Calculated properties

* BaFe2TiO6 (space group Cm): r²SCAN+U (remark: the magnetic order is undecided) largest atomic moment 3.91 μB, magnetisation 0.19 T, lead of parallel spins over the best other order -151 meV per magnetic atom
* Sr₅CoP₄ (space group P2₁/m): r²SCAN net magnetic moment 0.0 μB/atom
* Sb₃Te₅ (space group P3̄m1): r²SCAN+rVV10 density 6.34 g/cm³, energy above competing phases -1 meV/atom, cohesive energy 2.73 eV/atom
* RuXeF₇ (space group P2₁/c): HSE (remark: from a coarse k-mesh) mean altermagnetic splitting in HSE06 0.002 eV
* Sc₂SnO₄ (space group C2/c): r²SCAN+rVV10 theoretical band gap 3.0 eV
* Cs₅KAsI₃ (space group Pmc2₁), spin polarisation off: r²SCAN volume 55 Å³/atom
* zinc-blende indium nitride: r²SCAN+rVV10 volume 15 Å³/atom; vs measured: InN (P63mc): volume 15.39 Å³/atom (diffraction)
* CoNi6Ga (space group P-6m2), (0001) surface: r²SCAN surface energy 1.8 J/m2
* Bi₃NiO₆ (space group P2₁/c): r²SCAN+U+rVV10 density 9.62 g/cm³
* ZnBe4Te5 (space group I-4m2): r²SCAN+rVV10 formation energy -0.5 eV/atom
* epsilon-Bi2O3 (space group Pccn): r²SCAN+rVV10 net magnetic moment 0.0 μB/atom
* BaNiFe₁₀TcO₁₉ (space group P6₃mc): r²SCAN formation energy -1.8 eV/atom